Calculated properties

CaAs2O4 (P42/mbc) was studied in r²SCAN, where its mean atomic volume equals 17.3 Å³/atom.
Al3Mo8N16 (R-3m) was studied in r²SCAN, where its mean atomic volume equals 9.5 Å³/atom.
Tb4Zn13 (Im-3m) was studied in r²SCAN, where its mean atomic volume equals 18.3 Å³/atom.
Within r²SCAN, CaF2-type nickel disilicide is found to have a mean atomic volume of 13.0 Å³/atom. Experiment gives it a volume of 13.17 Å³/atom (diffraction).
Ag3BiRu2(SO4)6 (P-1) was studied in r²SCAN, where its mean atomic volume equals 13.4 Å³/atom.
CsC5 (Cmmm) was studied in r2SCAN+rVV10, where its mean atomic volume equals 13.2 Å³/atom.
Within r2SCAN+rVV10, MgScSi2Te6 (R3) is found to have a mean atomic volume of 29.6 Å³/atom.
Within r2SCAN+rVV10, CsNaLu2Te4 (Cmcm) is found to have a mean atomic volume of 34.0 Å³/atom.